With HSEsol, we obtain for Rb2CuAuBr6 (C2/m) a theoretical band gap of 1.28 eV.
With r²SCAN, we obtain for Ca2SbI (Pnma) a density of 3.99 g/cm³, an energy above competing phases of 55 meV/atom and a cohesive energy of 3.43 eV/atom.
Calculations on LiNbI2Br4 (C2/m) with HSEsol yield a volume of 33.2 Å³ per atom.
Calculations on Ce2ReIr3 (P6_3/mmc) with GGA-PBE yield a shear modulus of 62.3 GPa and a Young's modulus of 169 GPa.
Calculations on CsPbCl3 (cesium lead trichloride) (Cmcm) with r²SCAN+rVV10 yield a net moment of 0.00 μB per atom.
Calculations on KNpO3 (Pm-3m) with r²SCAN yield a density of 6.87 g/cm³ and a cohesive energy of 5.72 eV/atom.
Calculations on Mn2O(PO4) (C2/c) with r²SCAN+U+rVV10 yield a spin polarisation of a current along its best direction of 0.0 %, a largest altermagnetic splitting of 0.00 eV, a mean altermagnetic splitting of 0.000 eV and a lead of the best altermagnetic order over the best other of -0.4 meV per magnetic atom.
Experiment gives CuP2 (P21/c) a band gap of 1.51 eV (optical absorption edge at room temperature). With HSE, we obtain for CuP2 (copper diphosphide) (Pca2_1) a theoretical band gap of 1.46 eV.